Simulation summary

Bi2SiN2O2 (space group P-3m1) by MACE-MPA-0 (machine-learned potential) → C11 105.9 GPa, C12 66.08 GPa, C13 78.06 GPa, C33 205.3 GPa, C44 -0.77 GPa
trigonal Li3LuAs2 (space group P-3m1) by HSE06 → frequency of the lowest Γ-point optical mode (negative values denote imaginary frequencies) 110.0 cm^-1
RhCo$_{2}$Ni (space group Pmm2), -0.75% biaxial strain in the (001) plane by r2SCAN → magnetic moment 1.3 μ_B/atom
Co$_{4}$Zn (space group I4/m), spins parallel by rVV10 → atomic volume 12 Å3/atom
Ag$_{5}$Si (space group P-62m) by PBEsol → atomic volume 16 Å3/atom
InAl3SbAs3 (space group P3m1) by PBEsol → atomic volume 26 Å3/atom
cubic antiperovskite Sr$_{3}$SnO by LDA → atomic volume 25 Å3/atom
ScCoC (space group P4$_{2}$/mmc), spins alternating (001) planes by WC → calculated energy band gap 0.0 eV
CO2 (space group P42/mnm), at 2 GPa by HSE06+D3 → calculated energy band gap 8.4 eV
Co$_{6}$HfTaTiSi$_{6}$ (space group Fmm2), at 15 GPa by PET-OMat-S (machine-learned potential) → atomic volume 12 Å3/atom
TiSn$_{2}$S$_{4}$Se$_{2}$ (space group P-3m1) by PET-OMat-S (machine-learned potential) (remark: doubtful: it includes the strain energy of another functional's geometry) → E$_{f}$ -0.6 eV atom⁻¹
Ni$_{3}$AgCu$_{2}$Al$_{2}$ (space group Pmmm), on the lattice of Pt3AgCu2Al2 by AM05 → average DOS within approximately ±0.2 eV of the Fermi level 0.500 states/eV per atom
Sc$_{2}$GeS$_{4}$ (space group Fd-3m) by PBEsol → E$_{f}$ -1.4 eV atom⁻¹
W$_{2}$VSnS$_{8}$ (space group Imm2), -2.25% biaxial strain in the (010) plane, other dimensions held by rVV10 → calculated energy band gap 0.0 eV
ScSiGeTaO$_{8}$ (space group I-4m2), +2.4% biaxial strain in the (001) plane by r2SCAN → orientationally averaged effective hole mass (harmonic average) 2.570 m_0, strain energy E$_{s}$ 13.41 meV/atom, direction-averaged in-plane stress σ$_{ip}$ (positive for tension) 8.306 GPa
Gd$_{2}$Si$_{2}$O$_{7}$ (space group C2/m) by PBEsol → atomic volume 13 Å3/atom [observed: Gd2Si2O7 (P-1): volume 12.29 Å³/atom (diffraction)]
PbTi$_{2}$SnO$_{6}$ (space group Amm2) by SevenNet-l3i5 (machine-learned potential) (remark: without LO-TO splitting) → highest Γ-point phonon frequency 802 cm^-1
NbAs$_{2}$ (space group Pa-3) by revTPSS (remark: doubtful: it includes the strain energy of another functional's geometry) → energy relative to the C2/m phase 805.7 meV/atom
Hf$_{4}$Zr$_{2}$CoBi$_{2}$ (space group Amm2) by MACE-MPA-0 (machine-learned potential) → frequency of the lowest Γ-point optical mode (negative values denote imaginary frequencies) 57.70 cm^-1
La$_{4}$Ir$_{3}$Cu (space group Pmm2) by r2SCAN → E$_{f}$ -0.7 eV atom⁻¹
Cu$_{2}$CdSiSe$_{2}$Te$_{2}$ (space group C2) by r2SCAN → atomic volume 25 Å3/atom
FeBiO$_{4}$ (space group I4$_{1}$/a) by LDA → calculated energy band gap 0.0 eV
PuSi (space group Pnma) by HSE06 → average DOS within approximately ±0.2 eV of the Fermi level 0.292 states/eV per atom, spin polarization around the Fermi energy 25.09 %, largest on-site spin moment 5.062 μB
LaNiSb (space group P6$_{3}$/mmc) by PBEsol → atomic volume 23 Å3/atom